Computed values

DFT (LDA) gives Si6GeC5 (P31m) (+2% biaxial strain in the (0001) plane, other dimensions held) a calculated energy band gap of 1.4 eV. HSE03 predicts that BSb (P63/mmc) has a calculated energy band gap of 0.0 eV. r²SCAN+rVV10 gives Sn3ZnO4 (P4mm, no. 99) a calculated energy band gap of 1.2 eV. GLLB-SC predicts that wurtzite BP ((0001) biaxial strain, ε = -2%) has a calculated energy band gap of 1.3 eV. In experiments on unstrained BP (F-43m), the band gap is 2.1 eV. GW (G0W0@PBE) predicts that ReO3-type WO3 has a calculated energy band gap of 1.1 eV. As measured, WO3 (P21/c) has a band gap of 2.7 eV. AM05 gives B2 CoGa (-2.4% [110] uniaxial strain) a calculated energy band gap of 0.0 eV. DFT-HSE06 predicts that ordered ZnS0.5Se0.5 (P-4m2, no. 115) has a calculated energy band gap of 2.6 eV. GW (G0W0@PBE) predicts that ordered In0.25Al0.75N (P3m1, no. 156) (at 15 gigapascals) has a calculated energy band gap of 2.8 eV.